With SevenNet-l3i5 (machine-learned potential), we obtain for CaOsPtSi<sub>2</sub> (I-4m2, No. 119) a bulk modulus of 134 GPa.
With mBJ, we obtain for AuCl3 (P21/c) a lowest photon energy hν with α ≥ 10 μm⁻¹ of 2.296 eV, an optical reflectivity at a wavelength of 589 nm of 20.51 %, a refractive index n (λ = 589 nm) of 2.647, a 589 nm extinction coefficient of 0.140, a refractive index n (λ = 193 nm) of 1.488 and a 193 nm extinction coefficient of 0.147.
Calculations on CsNa<sub>2</sub>Sb (Fm-3m, No. 225) with OFR2 yield a mean atomic volume of 31.4 Å^3/atom.
With r²SCAN, we obtain for Co<sub>8</sub>MoW<sub>3</sub> (P-4m2, No. 115) a calculated energy gap of 0.00 eV.
Calculations on Cu<sub>2</sub>Ga<sub>4</sub>La<sub>3</sub> (C2/m, No. 12) with r²SCAN yield an avg. NN distance at the Ga site (3 neighbors) of 2.623 angstrom.
With r²SCAN, we obtain for In<sub>6</sub>S<sub>7</sub> (hexaindium heptasulfide) (P2<sub>1</sub>/m, No. 11) a calculated direct gap E<sub>g</sub>,dir of 0.464 eV. As measured, it has a band gap of 0.93 eV (optical band-edge spectroscopy).
Calculations on Al<sub>5</sub>Co<sub>2</sub>IrNiRu (Amm2, No. 38) with HSE06 yield a magnetic moment of 0.12 Bohr magnetons per atom.
With GGA-PBEsol, we obtain for BeHgPbSe<sub>4</sub> (I-4, No. 82) a C44 of 24.60 GPa, a Poisson's ratio (Voigt–Reuss–Hill average) of 0.306, a polycrystalline P-wave velocity of 2.880 km s⁻¹, a shear sound speed (polycrystalline) of 1.523 km s⁻¹ and a Debye characteristic temperature from elastic data of 170.7 K.
Calculations on LiCl (lithium chloride) (Pm-3m, No. 221) with HSE06@PBE yield a calculated energy gap of 5.79 eV. Experiment gives LiCl (Fm-3m) a band gap of 9.4 eV.
Calculations on K5H4Br (R-3m) with vdW-DF3-opt2 yield an E<sub>f</sub> of -0.61 eV atom⁻¹.
With HSE06+D3(BJ), we obtain for C2HBr5 (Pnma) (at 1.5 GPa) a calculated direct gap E<sub>g</sub>,dir of 4.027 eV and a directionally averaged hole effective mass (harmonic mean) of 1.920 m₀.
Calculations on As<sub>2</sub>Ga<sub>3</sub>N<sub>2</sub>Sb (Pm, No. 6) (on the lattice of Ga3AlN2As2) with r²SCAN yield an average nearest-neighbour interatomic distance of 2.086 angstrom and an average distance from the Sb site to the atoms in its nearest-neighbour shell of 2.213 angstrom.
With GGA-PBEsol, we obtain for MnB<sub>4</sub> (manganese tetraboride) (Immm, No. 71) (spins parallel) a N(E) within ~0.4 eV of E<sub>F</sub> of 0.182 states/eV per atom, a spin polarisation near the Fermi level of -3.56 % and a largest local magnetic moment (spin contribution) of 0.512 μB.
Calculations on As<sub>3</sub>B<sub>2</sub>Ga<sub>2</sub>Sb (P3m1, No. 156) (+1% biaxial strain in the (10-10) plane) with r²SCAN yield a N(E) within ~0.2 eV of E<sub>F</sub> of 0.154 states/eV per atom, an E<sub>strained</sub> − E<sub>unstrained</sub> of 1.972 meV per atom and an average in-plane stress (σ<sub>xx</sub> + σ<sub>yy</sub>)/2 (tensile > 0) of 1.758 GPa.
With GGA-PBEsol, we obtain for In4AlPSb4 (R3m) a mean atomic volume of 31.6 Å^3/atom.
With PET-OMat-S (machine-learned potential), we obtain for FeGaNiTi (F-43m, No. 216) (remark: not the ground state; without LO-TO splitting) a highest-frequency Γ mode without LO–TO splitting of 261 cm⁻¹.